CsAg5Te3 (P42/mnm): theory against experiment

### Lattice constant a
| source | value | notes |
|---|---|---|
| vdW-DF-cx | 14.5 Å | calculated |
| PBE0 | 14.87 Å | calculated |
| DFT (PBEsol) | 14.48 Å | calculated |
| DFT (LDA) | 14.27 Å | calculated |
| r2SCAN+rVV10 | 14.62 Å | calculated |
| PBE+D3 | 14.52 Å | calculated |
| DFT (PBE) | 14.89 Å | calculated |
| MS2 | 14.59 Å | calculated |
| BEEF-vdW | 15.08 Å | calculated |
| DFT (r2SCAN) | 14.79 Å | calculated |
| revPBE+D3 | 14.43 Å | calculated |
| RPBE | 15.28 Å | calculated |
| optB86b-vdW | 14.62 Å | calculated |
| r2SCAN-L | 14.85 Å | calculated |
| lab | 14.67 Å | - |
| lab | 14.672 Å | diffraction |

### Volume
| source | value | notes |
|---|---|---|
| r2SCAN-L | 28.36 Å³/atom | calculated |
| PBE+D3 | 26.45 Å³/atom | calculated |
| hybrid DFT (HSE06) | 28.59 Å³/atom | calculated |
| r2SCANh | 28.1 Å³/atom | calculated |
| revPBE | 30.29 Å³/atom | calculated |
| HSE06+D3 | 25.67 Å³/atom | calculated |
| PBE0 | 28.51 Å³/atom | calculated |
| DFT (PBEsol) | 26.19 Å³/atom | calculated |
| r2SCAN0 | 28.2 Å³/atom | calculated |
| DFT (PBE) | 28.6 Å³/atom | calculated |
| DFT (r2SCAN) | 27.97 Å³/atom | calculated |
| r2SCAN+rVV10 | 26.99 Å³/atom | calculated |
| B3LYP | 31.82 Å³/atom | calculated |
| DFT (LDA) | 24.99 Å³/atom | calculated |
| lab | 27.51 Å³/atom | diffraction |

### Lattice constant c
| source | value | notes |
|---|---|---|
| hybrid DFT (HSE06) | 4.645 Å | calculated |
| DFT (PBE) | 4.644 Å | calculated |
| revPBE | 4.74 Å | calculated |
| DFT (r2SCAN) | 4.604 Å | calculated |
| PBE0 | 4.639 Å | calculated |
| optB88-vdW | 4.605 Å | calculated |
| BEEF-vdW | 4.715 Å | calculated |
| DFT (LDA) | 4.421 Å | calculated |
| r2SCAN+rVV10 | 4.547 Å | calculated |
| r2SCAN-L | 4.629 Å | calculated |
| r2SCAN+D3 | 4.546 Å | calculated |
| AM05 | 4.519 Å | calculated |
| DFT (PBEsol) | 4.494 Å | calculated |
| vdW-DF-cx | 4.509 Å | calculated |
| lab | 4.601 Å | diffraction |
| lab | 4.6 Å | - |